As measured, bulk LiAsSe2 (Cc) has a band gap of 1.11 eV (powder). Within HSE06+D3(BJ), the (010) surface of LiAsSe2 [Cc] (5.4 Å film) is found to have a calculated bandgap energy of 1.70 eV.
the dicopper oxide(111) surface [No. 224] (4.9 Å film) was studied in DFT-PBEsol, where its mean nearest-neighbor separation equals 1.823 Å, its z_max − z_min of the slab's atomic positions equals 3.925 Å and its shortest interatomic distance equals 1.803 Å.
In experiments on Sr2CaMoO6 (P21/c), the band gap is 2.7 eV (powder, diffuse reflectance). Sr₂CaMoO₆ [No. 225] was studied in HSE06@PBE, where its calculated bandgap energy equals 3.91 eV.
The (11-20) surface of GaAl4Sb5 [R3m] (6.5 Å film) was studied in DFT-PBEsol (remark: doubtful), where its vacuum work function equals 4.85 eV.
AlIn₃P₂As₂ [No. 6] was studied in DFT-PBEsol, where its calculated maximum gap around the Fermi energy equals 0.451 eV and its calculated HOMO-LUMO energy gap ΔE_HL equals 0.451 eV.
A neutral missing Cr atom (VCr) in glaserite-type K₃NaCr₂O₈ (28-atom cell) was studied in PBE+U, where its total magnetic moment per cell equals 6 μ_B and its maximum local spin moment equals 1.354 μ_B.
In the lab, the (110) surface of Cu (Fm-3m) shows a work function of 4.48 eV (fcc, single crystal, (110) face, photoemission). the copper(110) surface (5.0 Å film) was studied in DFT-PBE, where its vacuum work function equals 4.11 eV.
Measurements on Pt (Fm-3m) find a vacancy formation energy of 34.3 kcal/mol. Within DFT-r2SCAN, a neutral vacancy (VPt) in platinum (27-atom cell, from the pure elements) is found to have an E_f of 0.64 eV.
HfZrSi₂O₈ [No. 119] was studied in PBEsol0 (remark: doubtful: it includes the strain energy of another functional's geometry), where its ΔH_mix relative to HfSiO₄ (I41/amd) and ZrSiO₄ (I41/amd) equals 0.503 meV atom⁻¹.
Within CHGNet 0.3.0 (machine-learned potential), ordered Al₀.₂₅In₀.₇₅P [No. 215] is found to have a shear modulus (VRH average) of 7.67 GPa, a modulus of elasticity (Hill average) of 21.70 GPa, a ΔH_mix relative to InP (F4̄3m) and AlP (F4̄3m) of -13.14 meV atom⁻¹, a Voigt-Reuss-Hill Poisson ratio ν_VRH of 0.414, a Vickers hardness (empirical model) of 1.158 GPa and a longitudinal sound speed in the polycrystalline material of 3.538 km s⁻¹.
lithium cobaltate [No. 123] was studied in PBE+U, where its magnetization M equals 0.92 Bohr magnetons per atom.
Within DFT-PBEsol, Sn at the Si position (SnSi) (site 2 of 3) in ordered Ge₁.₅Si₁.₅N₄ [No. 6] (1 in 6) is found to have an energy of substitution of 3.94 eV.